r2SCAN+rVV10 run on Ru8 Sn2 Ta3 Ti3 (Pm-3m, no. 221) finished: average volume per atom = 15.2 Å3/atom
r²SCAN run on B4 Ba2 In4 La1 N4 (R3m, no. 160) (remark: the magnetic order is undecided) finished: site magnetic moment (max.) = 0.06 μB, net magnetization = 0.03 T, magnitude of the spin polarization at the Fermi level = 57 %
r²SCAN run on Hg1 Mg38 S39 (P4, no. 75) finished: modulus of rigidity (G) = 50 GPa, E-modulus = 123 GPa
r2SCAN+rVV10 run on FeZr6Br12 (R-3), (02-21) surface finished: vacuum work function = 3.59 eV
r²SCAN run on Hf7 In2 N8 (P-6m2, no. 187), (0001)-oriented surface finished: vacuum work function = 3.74 eV
r²SCAN run on Ca1 Pt1 (P2_13, no. 198) finished: ΔHf = -0.77 eV/atom
r²SCAN run on magnesium tantalate (P321, no. 150) finished: compression modulus = 208 GPa; vs experiment: MgTa2O6 (P42/mnm): bulk modulus = 205.8 GPa (powder, high-pressure synchrotron X-ray diffraction)
HSE run on Al1 O5 Sr1 Ta1 (C2/c, no. 15) finished: calculated smallest direct gap = 5.67 eV, density = 5.86 g cm⁻³, decomposition energy ΔEd (compound minus competing phases) = -5 meV atom⁻¹
r2SCAN0 run on Ag7 Bi8 Cs1 F32 (I4/mmm, no. 139) finished: average volume per atom = 15.5 Å3/atom
r²SCAN run on Sr4CeO6 (R-3c), (01-12) surface finished: γ_surf = 0.84 J/m^2
optB86b-vdW run on Cs2AgSeCl (Cmc21) finished: density = 4.77 g cm⁻³, decomposition energy ΔEd (compound minus competing phases) = 52 meV atom⁻¹
r²SCAN run on Fe2 Pd3 (R-3m, no. 166) finished: site magnetic moment (max.) = 3.26 μB, net magnetization = 1.19 T, magnitude of the spin polarization at the Fermi level = 61 %, energy of the lowest non-ferromagnetic order relative to the ferromagnetic state = 4 meV per magnetic atom